Calculated properties

Task: estimate the DFT (PBEsol) result for TaNbN in P-3m1.
Answer: volume 13.3 Å³ per atom

Task: estimate the BLYP result for MgNi2Sb in Immm.
Answer: calculated band gap 0.00 eV

Q: What does DFT (PBEsol) give for CsPbBr3 in R-3c, rhombohedral (-3% equibiaxial strain in (0001))?
A: The energy relative to the unstrained cell is 6.174 meV/atom and the mean in-plane stress, positive in tension is -0.804 GPa.

Task: estimate the PET-MAD-S 1.6 (machine-learned potential) result for Pt2Mo-type MoNi2.
Answer: volume 12.0 Å³ per atom

Q: What does PET-OMat-S (machine-learned potential) give for Bi2Ti4O11 in C2/m, monoclinic (remark: without LO-TO splitting)?
A: The top optical phonon is 854 cm⁻¹.

Task: estimate the r²SCAN+rVV10 result for SnHfSiGeO7 in P1, triclinic (remark: doubtful: it includes the strain energy of another functional's geometry).
Answer: energy of formation -2.63 eV per atom

Task: estimate the DFT-LDA result for SnTaNbO6 in Cm, monoclinic (remark: doubtful: it includes the strain energy of another functional's geometry).
Answer: energy of formation -2.66 eV per atom

Task: estimate the HSE06 hybrid DFT result for Ga5P3Sb2 in R3m (+1% biaxial strain in the (11-20) plane).
Answer: calculated band gap 0.17 eV

Q: What does r2SCAN meta-GGA give for TaNi5 in Cmmm, orthorhombic (keeping the VNi5 lattice) (remark: without LO-TO splitting)?
A: The top optical phonon is 318 cm⁻¹.

Q: What does PET-OMAD-S+D3(BJ) (machine-learned potential) give for BeCdHgTe3 in Cm?
A: The lowest optical phonon at the zone centre (negative if imaginary) is 27.11 cm⁻¹, the mean lattice thermal conductivity at 300 K is 1.730 W/(m K) and the mean lattice thermal conductivity at 300 K with a single isotope of each element is 1.742 W/(m K).

Q: What does SOGGA11 give for Be2CdZn2Se5 in R3m?
A: The mean electronic relative permittivity is 6.656 and the long-wavelength refractive index (mean over directions) is 2.580.

Q: What does r2SCAN meta-GGA give for Mg2LiAg in Fm-3m, cubic?
A: The density of states within about 0.2 eV of the Fermi level is 0.322 states/eV per atom, the mean Fermi velocity is 10.87 10⁵ m/s, the Drude plasma energy (mean over directions) is 7.645 eV and the resistivity times mean free path, ρλ (mean over directions) is 9.727 10⁻¹⁶ Ω m².

Task: estimate the PBE0-1/3 result for NiZrF6 in Fm-3m, cubic.
Answer: lowest optical phonon at the zone centre (negative if imaginary) 19.78 cm⁻¹

Task: estimate the SOGGA result for CsRbPdH4 in P-4n2, tetragonal.
Answer: mean electronic relative permittivity 2.921, long-wavelength refractive index (mean over directions) 1.709 and birefringence (extraordinary less ordinary index) 0.021

Q: What does mBEEF give for MgBe3O4 in P63mc, hexagonal?
A: The calculated band gap is 6.94 eV.

Q: What does r2SCAN meta-GGA give for LaYInAl in F-43m (on the lattice of LaYInZn)?
A: The mean distance to the nearest neighbour is 3.274 Å and the mean distance from the Al site to its 8 nearest neighbours is 3.274 Å.

Task: estimate the HSE06 hybrid DFT result for Sr2TiRuO6 in I4/m, tetragonal.
Answer: calculated band gap 0.00 eV

Task: estimate the optB86b-vdW result for Pt2AuAl in P4/mmm.
Answer: density of states within about 0.2 eV of the Fermi level 0.146 states/eV per atom

Task: estimate the PET-OMAD-S (machine-learned potential) result for HfV2Al4 in I4/mmm, tetragonal.
Answer: volume 15.4 Å³ per atom

Task: estimate the r²SCAN+D4 result for Cd5ZnSeS3Te2 in Cm, monoclinic (-3% equibiaxial strain in (010)).
Answer: calculated smallest direct gap 1.183 eV

Task: estimate the HSE06 hybrid DFT result for CaFeOS in P21, monoclinic (+1.2% equibiaxial strain in (100)).
Answer: calculated band gap 2.96 eV
In experiments on unstrained CaFeOS (polar hexagonal layered, CaZnOS type, P63mc), the band gap is 1.43 eV (powder, diffuse reflectance UV-visible spectroscopy).

Q: What does r2SCAN meta-GGA give for SrPdO3 in P6322, hexagonal?
A: The energy of formation is -1.67 eV per atom.

Q: What does DFT-LDA give for CsAlF4 in P4/mmm?
A: The energy of formation is -3.64 eV per atom.

Q: What does Stillinger-Weber (force field) give for Cd3ZnTeS3 in Pmm2, orthorhombic?
A: The volume is 25.7 Å³ per atom.